compound	space group	case	method	remark	result	expt.
TiTaNbMo2Tc2	Cmmm, No. 65	-	r²SCAN	-	volume 15.8 Å³ per atom	-
NbFeAl	Imma, No. 74	-	r²SCAN	-	largest atomic moment 2.36 μB; magnetisation 0.00 T; size of the spin polarisation at Fermi level 0.00 %; lead of parallel spins over the best other order -8 meV per magnetic atom	-
Sr2BiScO6	P2_1/c, No. 14	-	HSE	-	calculated band gap 3.72 eV	-
NaMg2GaTe4	Pmn2_1, No. 31	-	the study of doping limits (r²SCAN+rVV10, against HSE06's band edges)	-	p-type doping limit above the valence-band top 0.90 eV; n-type doping limit below the conduction-band bottom 1.05 eV; lower doping limit 0.90 eV	-
MnPd14PtS16	C2, No. 5	-	r²SCAN	-	formation energy -0.49 eV per atom	-
MoO2Cl2	Cmc21	(100) surface	r²SCAN+rVV10	-	semilocal ionisation energy 8.25 eV; semilocal electron affinity 5.73 eV	-
(0001)-oriented Al6CrO12 surface	R-3, No. 148	-	r²SCAN+rVV10	-	semilocal ionisation energy 7.68 eV; semilocal electron affinity 6.54 eV	-
ZrAu	P4/nmm, No. 129	-	LDA	-	net magnetic moment 0.00 μB per atom	-
ZnO2	Pnnm, No. 58	-	r²SCAN	-	bulk modulus 163 GPa	ZnO2 (Pa-3): bulk modulus = 174 GPa (nanostructure, compression to 36 GPa at room temperature)
Ge6SiTe7	R-3, No. 148	-	r²SCAN+rVV10	-	volume 28.2 Å³ per atom	-
Au3Ti6N4	P-31m, No. 162	spin polarisation off	r²SCAN	-	volume 12.6 Å³ per atom	-
SnTe2	P-3m1, No. 164	-	r²SCAN	-	formation energy -0.16 eV per atom	-
AsTeSe2	P1	-	DD-r²SCANH with spin-orbit coupling	-	excess of the least direct gap over the band gap by DD-r2SCANH 0.29 eV	-
BaCa7Mn15BeP16	Cm, No. 8	-	r²SCAN	-	volume 19.7 Å³ per atom	-
CsGaSe2	C2/m	(20-1) surface	r²SCAN+rVV10	-	ionization potential 4.72 eV	-
zinc-blende MgSe	F-43m	-	HSEsol	-	calculated least direct gap 3.55 eV; density 3.31 g/cm³; energy above competing phases 32 meV/atom	band gap = 4.0 eV (zincblende); MgSe (phase not stated): density = 4.21 g/cm³
(0001)-oriented Ta3Au2C2 surface	R-3m, No. 166	-	r²SCAN	-	work function 4.12 eV	-
GdB3O6	R3	-	HSE	-	calculated least direct gap 6.78 eV	-
TlInP2	I-42d, No. 122	-	HSE	-	calculated band gap 0.48 eV	-
Ca8Sn2Te9	R-3m, No. 166	-	r²SCANh	-	formation energy -1.66 eV per atom	-
Ag2CdO4	I4_1/amd, No. 141	-	derived from a search for surface states (r²SCAN)	-	share of the crystal's semilocal gap that the face keeps 76 %	-
Na8GaAl4HSi6BO26F	P1, No. 1	-	r²SCAN	-	density 2.53 g/cm³; energy above competing phases 25 meV/atom; cohesive energy 5.55 eV/atom	-
NaBa23W7TcO48	F-43m, No. 216	-	r²SCANh	-	calculated band gap 2.57 eV	-
Ca5Ir2ICl	R3m, No. 160	-	r²SCAN	-	formation energy -0.79 eV per atom	-
TiTaAl6	P4/mmm, No. 123	-	r²SCAN	-	volume 15.7 Å³ per atom	-
SrMg2Ga2N4	P4/m, No. 83	-	r²SCAN	-	volume 12.8 Å³ per atom	-
Rh7PdZn6Te	Pmm2	(001) surface	r²SCAN	on the first side of (001), next to Rh	energy of H2's fragments side by side in r2SCAN -1.33 eV	-
KMnO4	Pnma, No. 62	-	r²SCAN+U	-	volume 15.7 Å³ per atom	volume = 16.20 Å³/atom (diffraction)
Pt8Cu3Ag5	R-3m, No. 166	-	r²SCAN+rVV10	-	energy above competing phases 33 meV/atom; cohesive energy 4.91 eV/atom; states at Fermi level 0.56 per eV per atom	-
Y3Bi5O12	I-43m, No. 217	-	r²SCAN	-	formation energy -2.28 eV per atom	-
Ti9Fe4Ir3Bi2	Imm2, No. 44	-	r²SCAN	-	largest atomic moment 2.99 μB; magnetisation 0.00 T; size of the spin polarisation at Fermi level 0.00 %	-
Ti5Ru4	P-3m1, No. 164	-	r²SCAN	-	density 8.08 g/cm³; energy above competing phases 39 meV/atom; cohesive energy 6.12 eV/atom; states at Fermi level 0.44 per eV per atom	-